Simulation summary

Bi5Cu4S10 (C2/m) | DFT-PBEsol | ΔE_f: -0.33 eV/atom
Tl2ZnSnTe4 (I-42m) | DFT (r2SCAN) | shear modulus G: 13 GPa | E: 34 GPa
hexagonal K₃Mo₂Br₉ (potassium molybdenum bromide) (#176) | r2SCAN+U+rVV10 with independent particles and r2SCAN+U+rVV10's gap | V_d: 15.0 | IPA optical dielectric constant: 3.82
tetragonal Zr₄BN (#119) | DFT (r2SCAN) | magnetization M: 0.00 μB/atom
rhombohedral La₄N₃H (#166) | DFT (r2SCAN) | mean atomic volume: 18.5 Å3/atom
orthorhombic Hf₂TiO₆ (hafnium titanium oxide) (#60) | r2SCAN+rVV10 | magnetization M: 0.00 μB/atom
tetragonal Cs₂HgGeTe₄ (#121) | full matrix elements in PBEsol, on HSE06's bands | μ_e from full e–ph matrix elements: 84 cm²/Vs
tetragonal Ca₃Fe₂Zr₂SiO₁₂ (#142) | HSE06, on the structure from r2SCAN, of the electrons alone, at long wavelengths | Δn: 0.008 | index of refraction: 1.940
rhombohedral MnInAlS₄ (manganese indium aluminum sulfide) (#160) | r2SCAN+rVV10 | magnetization M: 0.00 μB/atom
trigonal Sc₂C (scandium carbide) (#164) | rev-vdW-DF2 | ΔE_f: -0.49 eV/atom
monoclinic Ag₂CO₃ | r2SCAN+rVV10 | mean atomic volume: 12.1 Å3/atom [measured: volume = 12.57 Å³/atom (diffraction)]
orthorhombic CaB₂C₆ (#42) | DD-RSH-CAM | calculated lowest direct band-to-band transition energy minus band gap in DD-RSH-CAM: 0.00 eV
monoclinic PdSO₄ (#15) | DFT (r2SCAN) | ΔE_f: -1.06 eV/atom
tetragonal Zn₂Fe₇O₁₂ (zinc iron oxide) (#141) | r2SCAN+U with independent particles and r2SCAN+U's gap, at long wavelengths | independent-particle birefringence Δn in the long-wavelength limit: 0.002 | static refractive index in the independent-particle approximation: 2.28
tetragonal Mg₂CdZnS₄ (magnesium cadmium zinc sulfide) (#121), (102) surface plane | r2SCAN+rVV10 | ionisation energy: 6.54 eV
cubic La₃Au₃Sb₄ (lanthanum gold antimonide) (#220), temperature: 900, carriers: holes, doping: 19 | strained cells' stresses (r2SCAN+rVV10) | longitudinal elastic modulus (AMSET input): 139 GPa
LaIrGe3 (I4mm) | DFT (r2SCAN) | mean atomic volume: 20.0 Å3/atom
tetragonal Sc₄SiSe₃ (#139), element: Si | r2SCAN, harmonic | one-dimensional root-mean-square displacement of silicon at 298 K from r2SCAN: 0.078 Å
rhombohedral Li₂Sn₂Se₃ (lithium tin selenide) (#166), temperature: 600, bands: hse06, carriers: electrons, doping: 19 | phonons at Γ and the response to a field (r2SCAN+rVV10) | effective polar phonon energy: 21 meV
orthorhombic Ba-Rh-Bi compound BaRhBi (#62) | r2SCAN, with independent particles | imaginary part of the film's refractive index at 193 nm: 2.03 | film refractive index at 193 nm: 1.50 | thickness giving an optical density (OD) of 3 at a wavelength of 193 nm: 54 nm
tetragonal CuZn₂AlS₄ (copper zinc aluminum sulfide) (#121), temperature: 300, carriers: electrons, doping: 19 | DFT (r2SCAN) | longitudinal elastic modulus (AMSET input): 132 GPa
rhombohedral KGdS₂ (potassium gadolinium sulfide) (#166) | HSE06 with independent particles, at long wavelengths | zero-frequency IPA birefringence from the HSE06 band structure: 0.104 | independent-particle refractive index n(λ → ∞) from the HSE06 band structure: 2.13
tetragonal Al₂SiSe (#122) | rev-vdW-DF2 | magnetization M: 0.00 μB/atom
tetragonal Sc-Pt-Al compound ScPt₅Al₂ (#139) | DFT (r2SCAN) | ΔE_f: -1.15 eV/atom